First-principles data

[r2SCAN] Y2Pt2Ga3 (space group C2/m): mean distance from the Pt site to its 10 nearest neighbours = 2.841 Å
[SOGGA] Sr4In5La (space group P4/mmm): calculated band gap = 0.00 eV
[CHGNet 0.3.0 (machine-learned potential)] Ge1 Si5 (space group P-3m1, No. 164), uniaxially strained by +1% along [0001]: lowest optical phonon at the zone centre (negative if imaginary) = 41.96 cm⁻¹
[r²SCAN+D4] Ag2 F5 In1 (space group Cmcm, No. 63), (010)-plane biaxial strain: +1%: calculated smallest direct gap = 1.631 eV
[PBEsol] ordered Hg0.75Zn0.25Te (space group Amm2, No. 38): energy relative to the I-42m order = 8.548 meV/atom
[PET-OMat-S (machine-learned potential)] Fe2 In3 (space group P-3m1, No. 164), (0001)-plane biaxial strain: +1%: volume = 19.8 Å³/atom
[rMS-RPBEl] Br3 I3 K2 S1 (space group Fmm2, No. 42), (001)-plane biaxial strain: +0.8%: calculated band gap = 1.08 eV
[HSE06] monoclinic cobalt monogermanide: density of states within about 0.2 eV of the Fermi level = 0.281 states/eV per atom
[PBEsol] Cu1 In1 O6 Sn2 (space group R3, No. 146), uniaxially strained by -2% along [11-20]: energy relative to the unstrained cell = 2.921 meV/atom, uniaxial stress, positive in tension = -3.523 GPa
[r²SCAN+D3(BJ)] C10H4Cl4N2O2 (space group C2/c, No. 15), 4.5 GPa: volume = 11.0 Å³/atom; vs observed: C10H4Cl4N2O2 (C2/c) at ambient pressure: volume = 13.57 Å³/atom (173 K, diffraction)
[MACE-MPA-0 (machine-learned potential)] Ba1 O3 Sn2 (space group C2/c, No. 15), 0.5 GPa: volume = 21.8 Å³/atom
[HSE06] La2Li3AlSn4 (space group P-4m2) (remark: doubtful: it includes the strain energy of another functional's geometry): energy of formation = -0.66 eV/atom